Calculated properties

According to r2SCAN+U, Ba₂FeCmO₆ in Fm-3m has a volume per atom of 14 Å³/atom.
According to r2SCAN, Y₂CoP in P2₁/m has a volume per atom of 21 Å³/atom.
At the r2SCAN level, FeCoIrZn in F-43m shows a volume per atom of 13 Å³/atom.
At the r2SCAN level, Rh₂PdSi₂ in P4/mbm shows a volume per atom of 13 Å³/atom.
At the r2SCAN level, Tl₂Cu₂S₃ in Pnma shows a volume per atom of 22 Å³/atom.
At the r2SCAN level, K₄BaPu₃O₁₂ in Im-3m shows a volume per atom of 17 Å³/atom.
According to r2SCAN, Pd₁₂Ag₃Sb in P4/mmm has a volume per atom of 16 Å³/atom.
According to r2SCAN+U, AgNiO(AsO₄) in P-1 has a volume per atom of 12 Å³/atom.
At the r2SCAN level, SrCuIn in C2/m shows a volume per atom of 26 Å³/atom.
At the r2SCAN level, K₂Eu(CO₃)₂ in R-3m shows a volume per atom of 15 Å³/atom.
At the r2SCAN level, Pu2O2(CN2) in P-3m1 shows a volume per atom of 15 Å³/atom.
At the r2SCAN+U+rVV10 level, NaAg₂CrBr₆ in R3 shows a volume per atom of 26 Å³/atom.
At the r2SCAN level, ZrPtAl₅ in P4/mmm shows a volume per atom of 17 Å³/atom.
At the r2SCAN+rVV10 level, K5AuO2Br2 in Pbam shows a volume per atom of 25 Å³/atom.
At the r2SCAN level, LiRh(CO₃)₂ in R-3 shows a volume per atom of 9 Å³/atom.
According to r2SCAN+U, CoAuO2 in P63/mmc has a volume per atom of 11 Å³/atom.
According to r2SCAN, NdYS₃ in Pnma has a volume per atom of 23 Å³/atom.
According to r2SCAN, Cs₃Rb₃Zn₂O₅ in Cm has a volume per atom of 24 Å³/atom.
According to r2SCAN, Y₂CrS₄ in Pca2₁ has a volume per atom of 21 Å³/atom.
At the r2SCAN level, HfPd₅Pt₆ in P2/m shows a volume per atom of 15 Å³/atom.
According to r2SCAN, BaCu4As2 in R-3m has a volume per atom of 18 Å³/atom. Experimentally, it has a volume of 18.09 Å³/atom (diffraction).
According to r2SCAN+rVV10, Fr2Pb2S3 in I213 has a volume per atom of 43 Å³/atom.
According to r2SCAN+rVV10, C₃H₁₀CdCl₃N in Pnma has a volume per atom of 12 Å³/atom.
At the r2SCAN level, La₈YIn₂ in Immm shows a volume per atom of 35 Å³/atom.